| Compound | Space group | experimental value | Theory | Result |
|---|---|---|---|---|
| orthorhombic PdS₂ | #61 | volume = 18.99 Å³/atom (diffraction) | PBE+D3 | V/N 18 A^3/atom |
| HoAu2 | I4/mmm | a = 3.677, c = 8.94 Å (diffraction) | rev-vdW-DF2 | lattice parameter along the a axis 3.694 angstrom; unit cell dimension c 8.969 angstrom |
| Ta₄AlC₃ MAX phase | - | shear modulus = 132 GPa, Young's modulus = 324 GPa, Poisson's ratio = 0.23 (β) | AM05 | shear modulus (isotropic average) 160 GPa; effective isotropic Young modulus Y 397 GPa; ν (polycrystalline) 0.239; stiffness matrix element C11 483 GPa; stiffness matrix element C12 141 GPa; stiffness matrix element C13 150 GPa |
| tetragonal SrC2 | I4/mmm | a = 4.11 Å | PBE | lattice parameter along the a axis 4.124 angstrom; unit cell dimension c 6.807 angstrom |